formula, symmetry, case, measured, method, remark, result
MgTaN₂, P4/mmm, -, -, PBEsol, -, heat of formation -1.21 eV per atom
BaCu₂As₂, P4/mmm, -, -, PBEsol, -, bulk resistivity at room temperature 27.9 μΩ·cm
ScSbSe₃, P2₁/m, -, -, rVV10, -, electron band mass 0.67 m_0
Mg₃Hg₃Se₂S₄, Cm, keeping the Cd₃Hg₃Se₂S₄ lattice, -, HSE06, -, theoretical energy band gap 1.69 eV
CsRb₂YI₆, R3, -, -, r2SCAN, -, "frequency of the lowest Γ-point optical mode (negative values denote imaginary frequencies) 24.22 1/cm; direction-averaged optical dielectric constant 2.834; n_avg (long-wavelength limit, mean over directions) 1.683; birefringence Δn (n_e − n_o) -0.002"
In2Al3P5, I-4m2, -, -, LDA, doubtful, electron band mass 0.33 m_0
MgZn5S4Se2, P3m1, -, -, HSE12+SOC, -, theoretical energy band gap 3.00 eV
Sc₂CuGa, P4/mmm, -, -, PBEsol, -, cell volume per atom 17.4 A^3/atom
NaRbK2OI2, I4mm, -, -, SCAN+rVV10, doubtful, hole conductivity effective mass (directional harmonic mean) 1.669 m_0
Ba₂SeS₂, C2/m, -, -, rVV10, doubtful: it includes the strain energy of another functional's geometry, "E_mix (ref. Ba₂Se₃ and Ba₂S₃, both P1̄) -38.65 meV atom⁻¹"
Sr₂Sc₂O₂S₃, C2/m, -, -, PBEsol, without LO-TO splitting, highest optical phonon frequency at Γ 671 1/cm
sodium tellurate, I4̄2m, -, -, LDA, without LO-TO splitting, highest optical phonon frequency at Γ 790 1/cm
gallium(II) sulfide, R3̄m, sheared by +2.25% between the [112̄0] and [0001] axes, "GaS (3R rhombohedral R-3m): highest zone-centre phonon = 362 cm⁻¹ (film, Raman)", BEEF-vdW, without LO-TO splitting, highest optical phonon frequency at Γ 348 1/cm
GaAl₅PAs₅, P3m1, -, -, SevenNet-l3i5 (machine-learned potential), -, cell volume per atom 23.1 A^3/atom
GaAl₃As₃Sb, R3m, -, -, r2SCAN, -, hole conductivity effective mass (directional harmonic mean) 0.204 m_0
Al4GaP3Se3, Pmm2, -, -, HSE06, -, mean separation ⟨d⟩ between aluminum and its 4 closest neighbors 2.388 Å
GaIn4As3P2, R3m, at 2 GPa, -, PET-OMat-S (machine-learned potential), without LO-TO splitting, highest optical phonon frequency at Γ 322 1/cm
La₂Rh, Pnnm, -, -, MACE-MPA-0 (machine-learned potential), -, heat of formation -0.56 eV per atom
MgLaAgSi₂, F222, -, -, LDA, -, cell volume per atom 19.3 A^3/atom
In₃GaAs₄, P4̄m2, +0.75% (110) biaxial strain, -, PET-OMAD-S (machine-learned potential), -, energy relative to the unstrained structure 0.613 meV atom⁻¹; mean in-plane stress σ_∥ (positive = tensile) 0.506 GPa
RuRhAu2, I-4m2, -, -, HSE06, -, frequency of the lowest Γ-point optical mode (negative values denote imaginary frequencies) 129.0 1/cm
Cu5Sn, F-43m, -, -, r2SCAN, -, cell volume per atom 13.4 A^3/atom
IrAg₇, Fm3̄m, -, -, optB86b-vdW, -, heat of formation 0.16 eV per atom
MgCd₂Zn₄O₇, Cm, +0.5% (001) biaxial strain, -, PBEsol, -, cell volume per atom 10.7 A^3/atom
CaRuSi2, P4/mmm, -, -, WC, -, density of states N(E) averaged over approximately E_F ± 0.2 eV 0.727 states/eV per atom; average Fermi velocity 3.031 10⁵ m/s
W2Ru3PtNi2, Fmmm, -, -, r2SCAN, -, heat of formation -0.05 eV per atom
CaTlSbBr₃Cl₃, P1, -, -, PBEsol, -, heat of formation -1.37 eV per atom
Al₂InP₃, P6₃22, -2.4% (101̄0) biaxial strain, -, r2SCAN, -, length of lattice vector c 5.879 Å; crystallographic density D_x 4.168 g/cc; mean NN distance 2.538 Å; shortest Al–X distance (X in the first shell) 2.490 Å; largest Al–ligand distance in the first coordination shell 2.671 Å; ε_zz (z normal to the (101̄0) plane) 2.299 %
ZrMoS3Te, P3m1, at 4 GPa, -, r²SCAN+D3(BJ), without LO-TO splitting, highest optical phonon frequency at Γ 453 1/cm
half-Heusler MgPtSn, -, -, -, HSE06, -, frequency of the lowest Γ-point optical mode (negative values denote imaginary frequencies) 142.4 1/cm
Y₂CuZn, P4/mmm, -, -, PBEsol, -, bulk modulus K 72 GPa
LiAg₂Si, Fm3̄m, -, -, r2SCAN, -, frequency of the lowest Γ-point optical mode (negative values denote imaginary frequencies) 96.31 1/cm; dimensionless electron–phonon coupling λ_el-ph 0.376; electronic MFP λ_e (T = 300 K) 13.34 nm